Computed values

## InBCO, free-standing 2D crystal
PBEsol results
remark: doubtful
electron affinity: 6.62 eV

## FeLi<sub>2</sub>O<sub>3</sub> (space group #36), (100) in-plane biaxial strain of -1%
PBEsol0 results
max. atomic spin moment m<sub>s</sub>: 3.290 μ_B

## MoWTaN<sub>3</sub> (space group #156), (0001) plane strained biaxially by +2%, remaining dimensions unchanged
PBE results
theoretical band gap: 0.00 eV

## Nb<sub>4</sub>Li<sub>2</sub>O<sub>11</sub> (space group #12)
r²SCAN+rVV10 results
theoretical band gap: 3.14 eV

## Cu2S (space group P43212), +1% uniaxial strain along [110]
r²SCAN+D3(BJ)-ATM results
strain energy per atom: 0.343 meV/atom
σ<sub>uniaxial</sub> (tensile > 0): 0.780 GPa

## TaHfSe<sub>4</sub>, free-standing 2D crystal, uniaxial strain of +1% in the sheet plane, transverse to the shortest primitive vector
PBEsol results
DOS near E<sub>F</sub> (about ±0.2 eV): 0.374 states/eV per atom

## Zn<sub>2</sub>STe (space group #156)
PET-OMat-S+D3(BJ) (machine-learned potential) results
V/N: 23.7 Å^3/atom

## Al<sub>2</sub>GaInSb<sub>4</sub> (space group #8)
LDA results
remark: doubtful: it includes the strain energy of another functional's geometry
formation energy from the elements: -0.13 eV per atom

## LuAu3Al7 (space group R-3c), -1% uniaxial strain along [11-20]
r²SCAN results
lattice parameter a: 8.017 Å
unit cell dimension c: 20.93 Å
mass density: 8.222 g/cm^3
mean nearest-neighbour distance: 2.622 Å
d<sub>min</sub>(Lu–first shell): 3.197 Å
longest Lu–neighbour distance in the first coordination sphere: 3.353 Å
measured: unstrained LuAu3Al7 (R-3c): a = 7.991 Å (single crystal, 295 K, single-crystal X-ray diffraction)

## PbSn (space group #225)
LAK results
V/N: 34.7 Å^3/atom

## LiBeAs (space group P4/nmm), -1% uniaxial strain along [100]
PET-OMat-S (machine-learned potential) results
strain energy per atom: 0.716 meV/atom
σ<sub>uniaxial</sub> (tensile > 0): -1.569 GPa

## tetragonal NbLaO<sub>4</sub>, (001) in-plane biaxial strain of +1%
PET-MAD-S 1.6+D3(BJ) (machine-learned potential) results
remark: without LO-TO splitting
maximum zone-center phonon frequency (no LO-TO splitting): 756 cm^-1
measured: NbLaO4 (C2/c): highest zone-centre phonon 803 cm⁻¹ (at room temperature, by Raman spectroscopy, on a polycrystal)

## CSi<sub>5</sub>N<sub>8</sub> (space group #82), -1% uniaxial deformation along [001]
PBEsol results
strain energy per atom: 0.815 meV/atom
σ<sub>uniaxial</sub> (tensile > 0): -2.855 GPa

## Ti2TaCo3 (space group Cm), -1.6% uniaxial strain along [001]
EAM (force field) results
V/N: 14.1 Å^3/atom

## B1 ZnS
optB88-vdW results
remark: doubtful
DOS near E<sub>F</sub> (about ±0.2 eV): 0.131 states/eV per atom

## AlGaSb<sub>2</sub> (space group #8), (001) in-plane biaxial strain of +2.4%
LDA results
remark: doubtful
strain energy per atom: 9.620 meV/atom